Task: estimate the r²SCAN+U result for LaCr8Ti7F48 (R-3).
Answer: mean atomic volume 12.8 A^3/atom

Task: estimate the r2SCAN result for ErNi2B (P6222).
Answer: mean atomic volume 13.0 A^3/atom

In the lab, SnWO4 (Pnna) shows a volume of 13.65 Å³/atom (diffraction).
Task: estimate the HSE06 result for alpha-stannous tungstate.
Answer: mean atomic volume 13.9 A^3/atom

Task: estimate the r²SCAN+rVV10 result for TaNb4Se2S2 (C2/m).
Answer: mean atomic volume 17.8 A^3/atom

Q: What does r2SCAN give for MnPd2 (I4/mmm)?
A: The mean atomic volume is 14.8 A^3/atom.

Q: What does r2SCAN give for Ba2InO3F (P4/nmm)?
A: The mean atomic volume is 17.4 A^3/atom.

Q: What does r²SCAN+rVV10 give for MgPd6Sn (P4/mmm)?
A: The mean atomic volume is 15.4 A^3/atom.

Task: estimate the r2SCAN result for Ca7Ir16VO48 (P1).
Answer: mean atomic volume 12.4 A^3/atom